Simulation summary

We ran PET-OMAD-S (machine-learned potential) on half-Heusler ZnLiP and found that its volume is 15.2 Å³ per atom. In the lab, it shows a volume of 16.08 Å³/atom (diffraction). We ran LDA on rhombohedral TiBaO3 (-3% [0001] uniaxial strain) and found that its volume is 12.2 Å³ per atom. Experiment gives unstrained TiBaO3 (R3m) a volume of 12.83 Å³/atom (diffraction).